crystal, symmetry, case, expt., functional, remark, result
rhombohedral scandium aluminate (ScAlO3), R3c, -, "ScAlO3 (perovskite, Pnma): longitudinal speed of sound 10.08 km/s (isotropic aggregate value), transverse speed of sound 5.72 km/s (isotropic aggregate value)", DFT-PBEsol, -, elastic constant C33 251.0 GPa; elastic constant C44 104.1 GPa; Poisson's ratio (Hill average) 0.269; longitudinal speed of sound in a polycrystal 8.950 km/s; transverse speed of sound in a polycrystal 5.029 km/s; elastic Debye temperature 779.9 K
WMoC, Pna21, "(010) surface, 12.2 Å film", -, DFT (r2SCAN), -, density of states within about 0.2 eV of the Fermi level 0.549 states/eV per atom
rhombohedral GaInMgO4(11-20) surface, R3m, 5.0 Å film, -, DFT-PBEsol, -, electron affinity 4.23 eV
rhombohedral digallium triselenide (Ga2Se3), R-3c, "(0001) slab, 8.8 Å film", -, DFT-PBEsol, -, surface energy 0.00 J/m²
In2GaP3, I-4m2, "(100) surface, 4.0 Å film", -, DFT-PBE, -, computed smallest direct gap 1.615 eV
platinum (Pt), -, "(001) slab, 4.0 Å film", Pt (Fm-3m): mean surface energy 2.28 J/m² (solid at melting point), SevenNet-l3i5 (machine-learned potential), -, surface energy 1.80 J/m²
TiSnSe4, P2/m, -, -, LDA (VWN), -, computed band gap 0.00 eV
tetragonal NbO4Ti, I-4m2, "Hf-on-Ti substitution (Hf_Ti), 1 in 5", -, DFT (r2SCAN), doubtful, density of states within about 0.4 eV of the Fermi level 0.327 states/eV per atom; spin polarisation near the Fermi level 62.08 %
trigonal CHf4N5Nb2, P-3m1, "O-on-N substitution (O_N) (site 3 of 3), 20% O", -, DFT-PBEsol, -, lattice constant a 3.069 Å; lattice constant c 16.45 Å; mean distance from the doped site to its 6 nearest neighbours 2.274 Å; change in volume per atom 0.245 %
cubic Ge3Si5, P-43m, -, -, MACE-MPA-0 (machine-learned potential), -, volume 21.4 Å³ per atom
ZrN, P63/mmc, -, -, DFT-PBE, -, density of states within about 0.2 eV of the Fermi level 0.367 states/eV per atom
tetragonal Cd2SSe, P-4m2, "neutral Se-site vacancy (V_Se) (site 2 of 2), 24-atom cell, from the pure elements", -, DFT-PBEsol, doubtful, defect formation energy 2.48 eV
indium(III) phosphide (InP), -, "(110) slab, 10.4 Å film", "ionisation energy 5.69 eV ((110) face, photoelectric threshold)", DFT (r2SCAN), -, ionization potential 5.41 eV
Fe2NiO3, -, "(001)-cut slab, about 13 Å thick, with Cu for the outermost Fe", -, DFT-PBE, -, work function 4.64 eV
trigonal Mo3S4Se4Ta, P3m1, "As-on-Se substitution (As_Se) (site 2 of 4), 25% As", -, rev-vdW-DF2, -, lattice constant a 3.245 Å; lattice constant c 25.33 Å; mean distance from the doped site to its 3 nearest neighbours 2.608 Å; change in volume per atom -1.282 %
tetragonal FeNi3(100) surface, I4/mmm, 7.0 Å film, -, DFT (r2SCAN), -, density of states within about 0.2 eV of the Fermi level 0.855 states/eV per atom; spin polarisation near the Fermi level -66.58 %; largest spin moment on one atom 3.218 μB
4H-gallium(II) selenide, -, "freestanding sheet, 1 layer", -, MACE-MPA-0+D3(BJ) (machine-learned potential), -, energy of formation -0.54 eV per atom
Sb4S3Se3, Pmc21, "sheet, 2 layers", -, PBE0@PBE, doubtful, electron affinity 3.74 eV
CdGePAs, R3m, "(11-20) surface, 4.1 Å film", -, DFT-PBE, -, electron affinity 4.30 eV
trigonal AlGaSSe, P3m1, "Zn-on-Ga substitution (Zn_Ga) (next to 1 Ga and 3 S), 1 in 8", -, PBE+D3(BJ), -, lattice constant a 3.687 Å; lattice constant c 15.54 Å; mean distance from the doped site to its 4 nearest neighbours 2.366 Å; change in volume per atom -1.340 %
tetragonal Cl6Cs2HgPd, I4/mmm, -, volume 30.03 Å³/atom (diffraction), PW91, -, volume 31.3 Å³ per atom
cubic HfMo4Zr, F-43m, "neutral C interstitial defect (C_i), 24-atom cell, from the pure elements", -, DFT-PBE, -, defect formation energy 1.09 eV
hexagonal indium (In), P6_3/mmc, "(10-10) slab, 11.4 Å film", In (I4/mmm): work function 4.12 eV, PBE+rVV10L, -, work function 3.92 eV
monoclinic GeN4Si2(010) surface, P2_1/m, 7.4 Å film, -, HSE06@PBE, -, computed band gap 2.34 eV
wurtzite SiGe, P63mc, "(10-10) surface, 16.9 Å film, hydrogen-capped", -, DFT-PBE, -, electron affinity 3.66 eV
LaRu2As2, I4/mmm, "neutral Ru interstitial, 25-atom cell", -, DFT-PBE, -, density of states within about 0.4 eV of the Fermi level 0.486 states/eV per atom
Hf2Ti2NbC3N2, Imm2, -, -, r2SCAN+rVV10, doubtful: it includes the strain energy of another functional's geometry, energy of mixing from Hf2Ti2NbN5 and Hf2Ti2NbC5 in the Imm2 structure -49.34 meV/atom
orthorhombic titanium orthosilicate (TiSiO4), Cmmm, -, -, DFT-PBEsol, -, energy of formation -2.93 eV per atom
MoS6TaW, -, freestanding sheet, -, optB88-vdW, -, work function 5.86 eV
half-Heusler BiNiY, -, "neutral interstitial Bi (Bi_i), 24-atom cell, from the pure elements", -, DFT-PBE, doubtful: it includes the strain energy of another functional's geometry, defect formation energy 5.45 eV
rhombohedral BiGeSbTe4, R3m, "freestanding sheet, 2 layers", -, r2SCAN+rVV10, doubtful, electron affinity 4.12 eV
DyTaO4, P2/c, -, -, DFT-PBEsol, not the ground state, mean distance from Dy to its 8 nearest neighbours 2.362 Å